Simulation summary

cubic Li$_{2}$ZnGe in F$\bar{4}$3m, (110)-oriented surface, slab thickness = 4.3 Å; LDA (remark: doubtful); density of states within about 0.2 eV of the Fermi energy 0.119 states/eV per atom
hcp copper, (10$\bar{1}$0)-oriented surface, slab thickness = 13.1 Å; LDA; density of states within about 0.2 eV of the Fermi energy 0.350 states/eV per atom
rhombohedral WRu in R$\bar{3}$m, (11$\bar{2}$0)-oriented surface, slab thickness = 8.3 Å; PBEsol; density of states within about 0.2 eV of the Fermi energy 0.941 states/eV per atom
L12 PtNi3 in Pm-3m; PBEsol; density of states within about 0.2 eV of the Fermi energy 1.667 states/eV per atom; spin polarisation in the vicinity of the Fermi level -69.59 %; largest atomic spin magnetic moment 0.725 μB
SnO2, (001) film, about 8 Å thick, with Nb for the outermost Sn; PBEsol; density of states within about 0.2 eV of the Fermi energy 0.276 states/eV per atom
orthorhombic Mg$_{2}$Cu in Fddd, (010)-oriented surface, slab thickness = 6.7 Å; LDA (remark: doubtful); density of states within about 0.2 eV of the Fermi energy 0.475 states/eV per atom
AuPt in P4/mmm, (110) surface, 5.9 Å film; PBEsol; density of states within about 0.2 eV of the Fermi energy 0.909 states/eV per atom
hexagonal TaNbN$_{2}$ in P$\bar{6}$m2, (11$\bar{2}$0)-oriented surface, slab thickness = 8.9 Å; optB88-vdW; density of states within about 0.2 eV of the Fermi energy 0.366 states/eV per atom
LuLa, (11$\bar{2}$0)-oriented film, thickness ≈ 11 Å; PBEsol; density of states within about 0.2 eV of the Fermi energy 1.705 states/eV per atom
hexagonal PtAg in P$\bar{6}$m2; PBE; density of states within about 0.2 eV of the Fermi energy 0.427 states/eV per atom; mean Fermi speed 8.311 10⁵ m/s
TiC, (001) film, about 9 Å thick, with Hf for the outermost Ti; LDA; density of states within about 0.2 eV of the Fermi energy 0.190 states/eV per atom
ε-Ti2N in P42/mnm; RPBE; density of states within about 0.2 eV of the Fermi energy 0.513 states/eV per atom
rhombohedral Ti$_{3}$NbCN$_{3}$ in R3m; PBEsol; density of states within about 0.2 eV of the Fermi energy 0.376 states/eV per atom
rhombohedral GeSiCSn in R3m; rSCAN; density of states within about 0.2 eV of the Fermi energy 0.029 states/eV per atom
monoclinic CoNiSi$_{2}$ in P2$_{1}$, (100)-oriented surface, slab thickness = 8.8 Å; r2SCAN; density of states within about 0.2 eV of the Fermi energy 0.528 states/eV per atom
PdAu, (11-20) film, about 7 Å thick ({110} on the underlying cubic axes), with Pt for the outermost Pd; r2SCAN; density of states within about 0.2 eV of the Fermi energy 0.816 states/eV per atom
orthorhombic FeNiB in Fmmm, (110)-oriented surface, slab thickness = 5.3 Å; LDA; density of states within about 0.2 eV of the Fermi energy 0.719 states/eV per atom; spin polarisation in the vicinity of the Fermi level -44.82 %; largest atomic spin magnetic moment 2.995 μB
Si2CGe in R3m, (11-20) surface, 6.9 Å film; PBE; density of states within about 0.2 eV of the Fermi energy 0.281 states/eV per atom
tetrataenite (NiFe); PBEsol; density of states within about 0.2 eV of the Fermi energy 0.642 states/eV per atom; mean Fermi speed 4.631 10⁵ m/s; spin polarisation in the vicinity of the Fermi level -42.61 %; largest atomic spin magnetic moment 2.646 μB; vs experimental value: NiFe (alloy, Fm-3m): ordered moment = 2.6 μB (for Fe, neutron diffuse scattering)
CoAl2, (001) film, about 8 Å thick, with Ru for the outermost Al; PBEsol; density of states within about 0.2 eV of the Fermi energy 1.243 states/eV per atom; spin polarisation in the vicinity of the Fermi level -16.92 %; largest atomic spin magnetic moment 1.161 μB
orthorhombic Ti$_{3}$CN$_{2}$ in Immm, (001)-oriented surface, slab thickness = 4.5 Å; PBEsol; density of states within about 0.2 eV of the Fermi energy 0.306 states/eV per atom
tetragonal ZrHfN$_{2}$ in P4/mmm, (110)-oriented surface, slab thickness = 4.5 Å; r2SCAN; density of states within about 0.2 eV of the Fermi energy 0.497 states/eV per atom
TaSnS2Se2 in Pm; r2SCAN+D3(BJ); density of states within about 0.2 eV of the Fermi energy 0.385 states/eV per atom
tantalum digermanide, (0001)-oriented film, ~11 Å thick, outermost Ge replaced by As; PBE; density of states within about 0.2 eV of the Fermi energy 0.315 states/eV per atom